Calculated properties

crystal & space group & system & method & remark & result & measured \\
\hline
V3Zn6Al2Ga & C2/m & at 2 GPa & r²SCAN & - & density of states N(E) averaged over approximately EF ± 0.4 eV 0.326 states/eV per atom & - \\
D019 WCo3 & - & biaxial ε∥ = +1.5%, (10-10) plane & optB88-vdW & - & magnetic moment per atom 0.23 Bohr magnetons per atom & - \\
AgGaSiSe4 & I-4, tetragonal & - & r²SCAN & - & enthalpy of formation -0.53 eV/atom & - \\
Ta2SiC & R-3m, rhombohedral & - & r2SCAN+D3(BJ) & - & enthalpy of formation -0.41 eV/atom & - \\
Hf8Ga2SiGe & P422, tetragonal & - & SevenNet-0 (machine-learned potential) & - & G_VRH 34.64 GPa; Young's modulus (Voigt–Reuss–Hill average) 95.06 GPa; frequency of the highest optical mode at Γ in the computed cell 298.9 cm-1; mixing energy relative to Hf4GaSi and Hf4GaGe in the I422 structure -2.102 meV atom⁻¹; VRH Poisson's ratio 0.372; longitudinal sound velocity vl (polycrystalline) 3.789 km s⁻¹ & - \\
CaAlInO4 & P21/m, monoclinic & - & HSE06 & - & cell volume per atom 12.1 Å³ per atom & - \\
TaV2W3 & Amm2 & - & PBEsol & - & resistivity ρ at 300 K 8.5 μΩ·cm & - \\
ordered ZrIn0.5Al0.5 & P4/mmm, tetragonal & biaxial ε∥ = -1%, (100) plane & PBEsol & - & frequency of the lowest Γ-point optical mode (negative values denote imaginary frequencies) 105.9 cm-1 & - \\
YCuNiP2 & I-4m2, tetragonal & - & r²SCAN & - & density of states N(E) averaged over approximately EF ± 0.2 eV 0.465 states/eV per atom; orientationally averaged unscreened plasma frequency 4.120 eV; bare in-plane plasma frequency ωp,ab 3.536 eV; Drude plasma frequency for light polarized along c 5.091 eV; (ρλ)_avg over directions 12.67 10⁻¹⁶ Ω m²; basal-plane ρλ 19.85 10⁻¹⁶ Ω m² & - \\
ZnIn2O2Se2 & C2 & - & r²SCAN & - & cell volume per atom 21.5 Å³ per atom & - \\
TeSe2 & R-3m, rhombohedral & +1.5% strain applied along the [1-100] axis & optPBE-vdW & - & strain-induced change in total energy 1.157 meV atom⁻¹; axial stress under uniaxial loading (tensile positive) 0.865 GPa & - \\
SrO2 & Cmcm & on the lattice of CaO2 & r²SCAN & without LO-TO splitting & highest Γ-point phonon frequency 923 cm-1 & unstrained SrO2 (I4/mmm): highest zone-centre phonon 865 cm⁻¹ (powder, Raman) \\
LuScO2BrCl & Pmm2 & - & HSE06+D3 & - & calculated band gap 5.14 eV & - \\
ScNiGe & P63mc, hexagonal & - & PBEsol & - & density of states N(E) averaged over approximately EF ± 0.2 eV 0.628 states/eV per atom; orientationally averaged unscreened plasma frequency 4.464 eV; bare in-plane plasma frequency ωp,ab 4.064 eV; Drude plasma frequency for light polarized along c 5.171 eV; (ρλ)_avg over directions 10.14 10⁻¹⁶ Ω m²; basal-plane ρλ 14.35 10⁻¹⁶ Ω m² & - \\
InAuI2 & C2/m & +0.5% uniaxial strain along [100] & B1WC & - & calculated lowest direct bandgap 1.859 eV & - \\
Sc2Co2MnCuGe4 & C222, orthorhombic & - & PBEsol & - & bulk elastic modulus 138 GPa & - \\
Au3PS4 & Pmn21 & - & r²SCAN & doubtful: it relaxed to a cell whose proportions differ from the given one's by over 8% & electron effective mass 1.26 m_e & - \\
AgAlSTe & I212121 & - & LC-ωPBE & - & calculated band gap 6.51 eV & - \\
Au2CuZn & P4/mmm, tetragonal & - & MACE-MPA-0 (machine-learned potential) & doubtful: it relaxed to a cell whose proportions differ from the given one's by over 8% & C11 123.9 GPa; C12 128.6 GPa; C13 123.1 GPa; C33 137.0 GPa; C44 50.00 GPa & - \\
LaYCN2O2 & P3m1 & - & PBEsol & - & G_VRH 25.25 GPa; Young's modulus (Voigt–Reuss–Hill average) 70.62 GPa; C11 167.1 GPa; C12 87.70 GPa; C13 83.20 GPa & - \\
MgLu2SiO6 & I4/m, tetragonal & - & HSE06 & doubtful: it includes the strain energy of another functional's geometry & enthalpy of formation -3.21 eV/atom & - \\
Ti3VNiZn & Imm2, orthorhombic & - & BEEF-vdW & - & cell volume per atom 15.0 Å³ per atom & - \\
PtPdSi4 & P4/mmm, tetragonal & - & PET-OMAD-S (machine-learned potential) & - & C44 12.42 GPa; VRH Poisson's ratio 0.458; longitudinal sound velocity vl (polycrystalline) 4.651 km s⁻¹; polycrystalline transverse sound velocity 1.292 km s⁻¹; elastic Debye temperature θD 174.6 K & - \\
ordered Zn0.5Cd0.5Se & P4/mmm, tetragonal & - & SCAN & doubtful: it includes the strain energy of another functional's geometry & enthalpy of formation -0.47 eV/atom & - \\